Computed values

A sheet of molybdenum ditelluride (MoTe2) (space group P-6m2, #187) (4 layers thick) was studied in LDA (VWN), where its theoretical smallest direct gap equals 1.030 eV. Experimentally, MoTe2 (P63/mmc) has a smallest direct gap of 1.06 eV (roughly, as the A exciton's energy, at an unstated temperature, by spectroscopic ellipsometry, on exfoliated multilayer flakes).
Within r²SCAN+rVV10, a neutral Ni-on-Pt antisite (next to 2 Fe, 6 Ni and 4 Pt) in FePt3Ni2 (space group Cmmm) (36-atom cell, from the pure elements) (remark: doubtful: it includes the strain energy of another functional's geometry) is found to have a formation energy of 0.5 eV.
Hf3Zr5N8 (space group P3m1) was studied in DFT-PBEsol, where its density of states within about 0.4 eV of the Fermi level equals 0.259 states/eV per atom, its shear modulus (Hill average) equals 164.3 GPa, its Young's modulus (Hill average) equals 409.8 GPa, its elastic constant C11 equals 520.5 GPa, its elastic constant C12 equals 150.6 GPa and its elastic constant C13 equals 132.6 GPa.
ordered NbNiGe0.5Si0.5(010) surface (space group Pmc21, #26) (14.2 Å thick film) was studied in DFT-r2SCAN, where its density of states within about 0.2 eV of the Fermi level equals 0.742 states/eV per atom.
Cs2UBr6 (space group Fm-3m) was studied in DFT-PBEsol, where its largest spin moment on one atom equals 1.928 μB.
Co2PtNi (space group I4/mmm) was studied in EAM (force field), where its shear modulus (Hill average) equals 57.87 GPa, its Young's modulus (Hill average) equals 158.1 GPa, its elastic constant C11 equals 232.4 GPa, its elastic constant C12 equals 174.5 GPa, its elastic constant C13 equals 177.5 GPa and its elastic constant C33 equals 242.0 GPa.
Within DFT-r2SCAN, Ni incorporated on the Rh sublattice (Ni_Rh) (site 2 of 5) in MoFeRh14 (space group P4/mmm, #123) (site fraction 1/28) is found to have a lattice constant a of 5.375 Å, a lattice constant c of 7.573 Å, a mean distance from the doped site to its 12 nearest neighbours of 2.681 Å and a change in volume per atom of -0.618 %.
BaRh3Ge2 (space group Imma, #74) was studied in HISS, where its density of states within about 0.4 eV of the Fermi level equals 0.288 states/eV per atom.
Within vdW-DF3-opt2, CuGePSe (space group R3m, #160) is found to have a density of states within about 0.4 eV of the Fermi level of 0.217 states/eV per atom.
Sr2BaCa3N2Sb2 (space group Fmmm) was studied in DFT-PBEsol, where its formation energy equals -1.0 eV per atom.
MnPd14Ga (space group P4/mmm, #123) was studied in DFT-PBEsol, where its density of states within about 0.4 eV of the Fermi level equals 1.208 states/eV per atom, its spin polarisation near the Fermi level equals 3.85 % and its largest spin moment on one atom equals 3.907 μB.
A neutral Al-on-Se antisite defect (Al_Se) (site 1 of 4) in GaAl4Se7 (space group Pmn21, #31) (24-atom supercell) was studied in DFT-HSE06, where its density of states within about 0.4 eV of the Fermi level equals 0.101 states/eV per atom.
Within DFT-r2SCAN, Te incorporated on the Se sublattice (Te_Se) (4-fold site) in sodium tetraselenide (NaSe2) (space group I-42d, #122) (site fraction 1/32) is found to have a lattice constant a of 10.31 Å, a lattice constant c of 12.14 Å, a mean distance from the doped site to its nearest neighbour of 2.618 Å and a change in volume per atom of 0.935 %.
Within DFT-PBEsol, MoGeO4 (space group I41md, #109) is found to have a magnetic moment of 0.3 μB per atom.
Within DFT-HSE06, AuNiSb(110) surface (space group F-43m, #216) (4.2 Å thick film) (remark: doubtful: it includes the strain energy of another functional's geometry) is found to have a surface energy of 0.9 J/m².
Within GAM, Pd substituting for Cu in stannite Cu2HgSiTe4 (space group I-42m) (1 in 8) is found to have a substitution energy of 0.1 eV.